DFT results

Sr2GaAl2Ge (space group Pmm2) by DFT (PBEsol) -> theoretical band gap 0.0 eV
t-zirconium dioxide, (001) in-plane biaxial strain of +3.6% by SevenNet-l3i5 (machine-learned potential) -> frequency of the lowest Γ-point optical mode (negative values denote imaginary frequencies) -89.67 1/cm
La4InSnSi4 (space group P4/m), at 4.5 GPa by DFT (r2SCAN) -> cell volume per atom 24 Å³ per atom
PbSiGe2 (space group P3m1) by DFT (PBEsol) -> theoretical band gap 0.0 eV
vacancy-ordered double perovskite potassium hexabromoplatinate (space group Fm-3m), (001) in-plane biaxial strain of -1.5% by DFT (LDA) (remark: without LO-TO splitting) -> highest Γ-point phonon frequency 251 1/cm; vs measured: unstrained K2PtBr6 (cubic, Fm-3m): highest zone-centre phonon 251 cm⁻¹ (powder, infrared and INS)
rubidium fluoride (space group Fm-3m), cell parameters taken from CsF by HSE06@PBE -> theoretical lowest direct band-gap energy E_dir 6.842 eV; vs measured: unstrained RbF (NaCl structure, Fm-3m): band gap 10.3 eV
Cd2AsBr (space group P3m1), -0.5% biaxial strain in the (0001) plane by DFT (PBEsol) (remark: without LO-TO splitting) -> highest Γ-point phonon frequency 215 1/cm
CoPt3Al6 (space group P3m1) by EAM (force field) -> frequency of the lowest Γ-point optical mode (negative values denote imaginary frequencies) 36.28 1/cm
tantalum diboride (space group P6_3/mmc) by DFT (r2SCAN) (remark: doubtful: it includes the strain energy of another functional's geometry) -> E_f -0.7 eV/atom; vs measured: TaB2 (hexagonal, P6/mmm): formation enthalpy -52 kcal/mol
NaLiFe2P2 (space group P4mm), (001) in-plane biaxial strain of -1% by DFT (PBEsol) -> strain perpendicular to the (001) plane 1.083 %
InGa3Se4 (space group P3m1) by revTPSS (remark: doubtful: it includes the strain energy of another functional's geometry) -> E_f -0.5 eV/atom
Ga5N4As (space group R3m) by DFT (PBE) -> density of states within about 0.2 eV of the Fermi energy 0.130 states/eV per atom